Computed values

At the PBEsol level, Si incorporated on the Al sublattice (site 2 of 3) in Ni-Al compound Ni2Al5 (R-3m, no. 166) (sublattice concentration 1/20) shows a substitutional energy of 0.12 eV.
According to PBEsol, a (110)-oriented B1 SrS surface (thickness t = 4.2 Å) has an electron affinity of 1.88 eV.
At the optB88-vdW level, a (100)-oriented Pt2GeSi surface (Pmn2_1, no. 31) (thickness t = 3.7 Å) (remark: doubtful: it includes the strain energy of another functional's geometry) shows a surface formation energy of 0.97 J m-2.
According to PBEsol, SnGe2SiO8 (Cmm2, no. 35) has a theoretical widest band gap in the vicinity of the Fermi level of 1.390 eV and a theoretical energy gap between occupied and unoccupied states of 1.390 eV.
At the r²SCAN level, the titanium silicide TiSi (Cmmm, no. 65) shows an average DOS within approximately ±0.4 eV of the Fermi level of 0.558 states/eV per atom.
At the r²SCAN level, Hg5S4Te (I-4m2, no. 119) shows a formation energy from the elements of -0.18 eV/atom.
At the PBE level, the La-Sc-In compound La3ScIn2 (P-3m1, no. 164) shows a V/N of 30.9 A^3/atom.
At the PBE level, a two-dimensional structure of bismuth tantalum sulfide BiTaS4 (Cm, no. 8) (2-layer slab) (remark: doubtful: the cells may differ in a second way, such as a distortion that only some of them made, so their differences needn't come from the stated change) shows an average DOS within approximately ±0.2 eV of the Fermi level of 0.313 states/eV per atom.
According to PBE, Pb incorporated on the Ga sublattice in alpha-Ga2O3 (sublattice concentration 1/16) has an a-axis length of 5.128 Å, a cell length c of 13.76 Å, an average distance from the dopant site to its 6 nearest neighbors of 2.284 Å and a relative change in volume per atom of 3.712 %.
At the PBE level, the (0001) face of Mn-Sn compound Mn3Sn (P6_3/mmc, no. 194) (thickness t = 4.3 Å) shows an average DOS within approximately ±0.2 eV of the Fermi level of 1.093 states/eV per atom, a spin polarization P close to the Fermi level of -49.46 % and a maximum site-projected spin moment of 3.109 μB.
At the PBE level, a two-dimensional structure of hafnium selenide HfSe2 (biaxial strain ε_∥ = -0.8%) shows an electron affinity of 4.97 eV.
At the r²SCAN level, GaAl4As5 (Imm2) (remark: doubtful: it includes the strain energy of another functional's geometry) shows a formation energy from the elements of -0.59 eV/atom.
At the PBE+D3(BJ) level, a two-dimensional structure of indium sulfide InS (P6_3/mmc, no. 194) (3-layer slab) shows an average nearest-neighbour interatomic distance of 2.529 Å, a vertical height h between the lowest and highest atoms of 21.35 Å and an average interlayer spacing of 8.085 Å.
At the HSE06@PBE level, the (11-20) surface of InAlN2 (P3m1) (8.3 Å film) shows a theoretical energy band gap of 2.10 eV. In experiments on Al0.5In0.5N (alloy, wurtzite, P63mc), the optical gap is 2.56 eV (film, sputtered on sapphire, degenerate n-type 10^20-10^21 cm-3, Burstein-Moss shifted).
At the PBEsol level, the Au-Al compound AuAl (Pnma, no. 62) shows a formation energy from the elements of -0.43 eV/atom. In the lab, AuAl (phase not stated) shows a formation enthalpy of -18.5 kcal/mol (298 K).
At the r²SCAN level, a neutral missing Al atom (site 3 of 5) in Nb-Mo-Al compound NbMoAl10 (P312, no. 149) (cell size N_atoms = 36) shows a mean outward relaxation of the nearest neighbours around the defect of -0.017 Å and a maximum host-atom displacement of 0.148 Å.
According to MACE-MPA-0 (machine-learned potential), Ca2HfGeO6 (Fm-3m, no. 225) has a shear modulus (VRH average) of 65.02 GPa, a VRH Young's modulus of 173.2 GPa, a single-crystal elastic constant C11 of 315.1 GPa, a single-crystal elastic constant C12 of 99.34 GPa, a single-crystal elastic constant C44 of 45.75 GPa and a maximum phonon frequency at Γ (simulation cell) of 845.5 cm-1.
According to LDA, a (100)-oriented RuSeTe surface (Pmn2_1, no. 31) (thickness t = 5.9 Å) (remark: doubtful: it includes the strain energy of another functional's geometry) has a surface formation energy of 1.53 J m-2.
At the PET-OMAD-S (machine-learned potential) level, a neutral missing Hg atom (site 1 of 2) in mercury zinc sulfide Hg2Zn3S5 (Cm, no. 8) (30-atom supercell, elemental reference states) shows a defect formation energy of 1.98 eV.
According to r²SCAN, a sheet of 2H-TaS2 (P63/mmc) (1 layer) has a work function φ of 6.03 eV. As measured, TaS2 (P63/mmc) has a work function of 5.6 eV.
At the PBEsol level, the (100) surface of ZrTi4N5 (C2/m) (17.5 Å film) shows an average DOS within approximately ±0.2 eV of the Fermi level of 0.397 states/eV per atom.
According to PBE, the hafnium zirconium carbide HfZrC2 (R-3m, no. 166) (remark: doubtful: it includes the strain energy of another functional's geometry) has a formation energy from the elements of -1.00 eV/atom.
At the r²SCAN+D3(BJ) level, a two-dimensional structure of In2TeSe (Cm, no. 8) (2-layer slab) (remark: doubtful) shows an electron affinity of 4.30 eV.
According to MACE-MPA-0 (machine-learned potential), the (11-20) surface of RbLi2H3 (P-3m1) (5.0 Å film) (remark: doubtful: the cells may differ in a second way, such as a distortion that only some of them made, so their differences needn't come from the stated change) has a surface formation energy of 0.10 J m-2.
At the PBEsol level, In substituting for Sn (3-fold site) in Sn2CGe (R3m) (1 in 14) shows an average DOS within approximately ±0.4 eV of the Fermi level of 0.179 states/eV per atom.
According to PBE, the lead zirconium titanium oxide Pb3ZrTi2O9 (Pm, no. 6) has a theoretical widest band gap in the vicinity of the Fermi level of 1.964 eV and a theoretical energy gap between occupied and unoccupied states of 1.964 eV.
According to RPBE, the (110) face of titanium tungsten chromium carbide TiWCr2C2 (P4mm, no. 99) (thickness t = 8.5 Å) (remark: doubtful) has an average DOS within approximately ±0.2 eV of the Fermi level of 0.693 states/eV per atom.
According to LDA, neutral interstitial F in indium gallium selenide InGaSe2 (P-6m2, no. 187) (32-atom supercell, elemental reference states) has a defect formation energy of -2.63 eV.
According to r²SCAN, Bi incorporated on the Ti sublattice (site 1 of 3) in niobium titanium oxide NbTi3O8 (Pmm2, no. 25) (sublattice concentration 1/6) has an average DOS within approximately ±0.4 eV of the Fermi level of 0.301 states/eV per atom.
At the PBE+SOC level, the (100) face of Mo-Pt compound MoPt (Pmma, no. 51) (thickness t = 11.2 Å) shows an average DOS within approximately ±0.2 eV of the Fermi level of 0.997 states/eV per atom.
According to PET-OMat-S (machine-learned potential), a neutral missing P atom (site 3 of 5) in Al6P5As (Pm, no. 6) (24-atom supercell, elemental reference states) has a defect formation energy of 3.88 eV.
According to PET-OMat-S (machine-learned potential), a (100)-oriented beta-Sn surface (I4_1/amd, no. 141) (thickness t = 11.9 Å) has a surface formation energy of 0.37 J m-2. In experiments on Sn (I41/amd), the mean surface energy is 0.685 J/m² (in Sn vapour, wire stretching).